DFT results

* Ni3In (P63/mmc), -1.6% uniaxial strain along [1-100]: PBEsol+DMFT calculated band-gap energy 0.00 eV [experiment: unstrained Ni3In (P63/mmc): band gap = 0 eV (a metal, no gap)]
* 8H-SiC (P63mc), at 7.5 GPa: GLLB-SC calculated band-gap energy 3.03 eV [experiment: SiC (8H, P63mc) at ambient pressure: band gap = 2.86 eV (indirect, exciton gap)]
* YInCu<sub>2</sub>O<sub>4</sub> (P-3m1, trigonal), superlattice with a 1 + 1 repeat: HSE06 calculated band-gap energy 1.94 eV
* Au<sub>2</sub>HPS<sub>4</sub> (P1, triclinic): LDA calculated band-gap energy 1.64 eV
* Mg<sub>2</sub>TaAlB<sub>8</sub> (P6/mmm, hexagonal): HSE06 calculated band-gap energy 0.00 eV
* ZrPtIn (P-62m, hexagonal): HSE06 calculated band-gap energy 0.00 eV
* Pb5SnS5Se (P3m1), +3.6% biaxial strain in the (0001) plane: HSE06 calculated band-gap energy 0.34 eV
* Rh<sub>5</sub>Ni (P4/mmm, tetragonal), -1% uniaxial deformation along [001]: r2SCAN calculated band-gap energy 0.00 eV
* BaPt<sub>2</sub>BAs (I4mm, tetragonal): r²SCAN-L calculated band-gap energy 0.00 eV
* Ga<sub>2</sub>AlP<sub>2</sub>As (I-4m2, tetragonal), under 2 GPa: HSE06 calculated band-gap energy 2.10 eV
* NaAuO<sub>2</sub> (Cmcm, orthorhombic): WC calculated band-gap energy 1.05 eV
* PtAl<sub>7</sub> (Fm-3m, cubic): r2SCAN calculated band-gap energy 0.00 eV
* Pb<sub>4</sub>S<sub>3</sub>O<sub>5</sub> (P1, triclinic): r2SCAN calculated band-gap energy 0.00 eV
* LaIn<sub>2</sub>Al (P4/mmm, tetragonal): PBEsol calculated band-gap energy 0.00 eV
* In2Ga4AlP7 (Imm2), -2% uniaxial strain along [100]: HISS calculated band-gap energy 2.31 eV
* Cs2PdH4 (P42/mnm): optB86b-vdW calculated band-gap energy 2.89 eV